DFT-LDA gives a two-dimensional crystal of hafnium nitride bromide an average two-dimensional elastic modulus E_2D of 152.4 N/m. r²SCAN predicts that B2 AuLu in Pm-3m has an atomic volume of 22 Å^3/atom. Experiment gives it a volume of 21.35 Å³/atom (diffraction). GLLB-SC predicts that Hf3SnS8 in P2/m has a hole effective mass m_h* harmonically averaged over directions of 0.715 mₑ. revTPSS gives HfNbC2 in P4/mmm (on the lattice of TaNbC2) an electronic DOS in a window of about ±0.2 eV centered on the Fermi energy of 0.282 states/eV per atom and an avg. Fermi velocity v_F of 7.293 10⁵ m/s.